First-principles data

According to PBE, SbF<sub>3</sub> (antimony(III) fluoride) (Ama2) has a formation enthalpy of -2.3 eV/atom. In experiments on SbF3 (Ama2), the formation enthalpy is -915.5 kJ/mol (orthorhombic, 298 K).
According to r²SCAN+rVV10, cubic rubidium tetrahydroborate (F-43m) has a bulk modulus B<sub>0</sub> of 16 GPa. As measured, RbBH4 (Fm-3m) has a bulk modulus of 14.5 GPa.
At the vdW-DF-cx level, CdI2-type vanadium dichloride (P-3m1) (remark: in its own antiferromagnetic order) shows a net magnetic moment μ of 0.0 μB/atom.
According to r2SCAN, Ge (germanium) has a static dielectric constant of 18. Experiment gives it a static permittivity of 16.3 (diamond, 300 K).
According to optB86b-vdW, half-Heusler GdPdBi has an isotropic shear modulus of 37.1 GPa, an E (polycrystalline average) of 96.7 GPa, a Poisson's ratio (polycrystalline average) of 0.303, an elastic stiffness c11 of 132 GPa, an elastic stiffness c12 of 56.7 GPa and an elastic stiffness c13 of 56.7 GPa. When it is measured, the Young's modulus is 102 GPa (half-Heusler, polycrystal, spark plasma sintered, PEM).
According to revPBE+D3, α-MoO3 (Pnma) (remark: D3 may have made this false; without LO-TO splitting) has a highest optical phonon frequency at Γ of 1031 cm^-1. Experiment gives it a highest zone-centre phonon of 992 cm⁻¹ (alpha, orthorhombic layered, 300 K, micro-Raman).
At the r²SCAN+D4 level, RbFeMo2O8 (P-3m1) shows a mean atomic volume of 17 Å³/atom.
At the revPBE level, Eu<sub>2</sub>W<sub>3</sub>O<sub>12</sub> (europium(III) tungstate) (C2/c) shows a spin magnetic moment of Eu of 6.07 Bohr magnetons.
At the rVV10 level, spinel Tm<sub>2</sub>CdS<sub>4</sub> shows a formation enthalpy of -1.7 eV/atom.
According to RPBE, CuSCN (Pbca) has an a-axis length of 6.915 Å, a b lattice parameter of 11.133 Å and a c lattice constant of 7.436 Å. Measurements on it find a = 6.662, b = 10.994, c = 7.224 Å (diffraction, on the paper's own axes).
According to BLYP, KBO2 (R-3c) has a formation enthalpy of -2.4 eV/atom. Measurements on KBO2 (R-3c) find a formation enthalpy of -981.6 kJ/mol (298.15 K).
At the HSEsol level, anglesite (lead sulphate) (Pnma) shows an a-axis length of 8.400 Å, a b lattice parameter of 5.385 Å and a c lattice constant of 6.940 Å. In the lab, it shows a = 8.48 Å (synchrotron powder XRD, on the paper's own axes).
According to revPBE, spinel iron orthogermanate has an a-axis length of 8.514 Å. When Fe2GeO4 (Fd-3m) is measured, a = 8.411 Å (spinel, normal spinel).
According to r²SCANh, α-sodium trioxovanadate(V) has a calculated band gap of 4.6 eV. Experiment gives it a band gap of 3.1 eV (powder, 295 K, diffuse reflectance).
At the r²SCAN+D4 level, cubic double perovskite barium magnesium tungstate shows a highest zone-center phonon frequency with LO-TO splitting of 816 cm^-1.
At the r²SCAN+rVV10 level, skutterudite rhodium triantimonide shows an isotropic shear modulus of 60.7 GPa, an E (polycrystalline average) of 152 GPa, a Poisson's ratio (polycrystalline average) of 0.251, an elastic stiffness c11 of 200 GPa, an elastic stiffness c12 of 52.1 GPa and an elastic stiffness c13 of 52.1 GPa.